With PBE+D3(BJ), we obtain for LiVNI in P-6m2 (remark: doubtful) an electronic density of states near the Fermi level (within about 0.2 eV) of 0.785 states/eV per atom.

With DFT-PBEsol, we obtain for MnP-type nickel germanide (+3% shear strain between [100] and [010]) an electronic density of states near the Fermi level (within about 0.2 eV) of 0.331 states/eV per atom.

Calculations on TiAg intermetallic in #129 with DFT-PBE yield an electronic density of states near the Fermi level (within about 0.2 eV) of 0.593 states/eV per atom and a Fermi-surface average of vF of 4.022 10⁵ m/s.

Calculations on ordered W0.5Mo0.5 in #65 with DFT (LDA) yield an electronic density of states near the Fermi level (within about 0.2 eV) of 0.547 states/eV per atom and a Fermi-surface average of vF of 7.793 10⁵ m/s.

With PW91, we obtain for Ag3Cd intermetallic in #58 (-1% biaxial strain in the (100) plane) an electronic density of states near the Fermi level (within about 0.2 eV) of 0.266 states/eV per atom.

With DFT-PBE, we obtain for HfTiNbWN4 in P2/m an electronic density of states near the Fermi level (within about 0.2 eV) of 0.427 states/eV per atom.

Calculations on B2 AlIr in Pm-3m with DFT-PBEsol (remark: doubtful) yield an electronic density of states near the Fermi level (within about 0.2 eV) of 0.255 states/eV per atom and a Fermi-surface average of vF of 3.488 10⁵ m/s.

Calculations on InB2As3 in Fmm2 with DFT (LDA) (remark: doubtful) yield an electronic density of states near the Fermi level (within about 0.2 eV) of 0.110 states/eV per atom.

With DFT-PBE, we obtain for MoH (molybdenum hydride) in #131 an electronic density of states near the Fermi level (within about 0.2 eV) of 0.560 states/eV per atom and a Fermi-surface average of vF of 4.888 10⁵ m/s.

Calculations on Te in Pm-3m (+2% biaxial strain in the (001) plane, other dimensions held) with WC yield an electronic density of states near the Fermi level (within about 0.2 eV) of 0.571 states/eV per atom and a Fermi-surface average of vF of 15.37 10⁵ m/s.

With DFT-PBE, we obtain for MgLa6Al intermetallic in #123 (+3% uniaxial strain along [001], other dimensions held) an electronic density of states near the Fermi level (within about 0.2 eV) of 1.239 states/eV per atom.

Calculations on Fe3CoMnNi intermetallic in #99 with DFT (LDA) yield an electronic density of states near the Fermi level (within about 0.2 eV) of 1.558 states/eV per atom, a spin polarization around the Fermi energy of 3.23 % and a maximum local spin moment of 1.529 Bohr magnetons.

With DFT-PBEsol, we obtain for CaIn intermetallic in #221 (remark: doubtful) an electronic density of states near the Fermi level (within about 0.2 eV) of 0.488 states/eV per atom.

Calculations on fct iron platinum with DFT-r2SCAN yield an electronic density of states near the Fermi level (within about 0.2 eV) of 0.610 states/eV per atom, a Fermi-surface average of vF of 5.382 10⁵ m/s, a spin polarization around the Fermi energy of -54.93 % and a maximum local spin moment of 3.282 Bohr magnetons. Measurements on it find an ordered moment of 2.8 μB (for Fe, by neutron diffraction, on a bulk sample).

Calculations on Ta2AsP in Imm2 with PBE+SOC yield an electronic density of states near the Fermi level (within about 0.2 eV) of 0.128 states/eV per atom.

Calculations on β-PbLi in #221 with DFT-PBEsol yield an electronic density of states near the Fermi level (within about 0.2 eV) of 0.335 states/eV per atom and a Fermi-surface average of vF of 14.26 10⁵ m/s.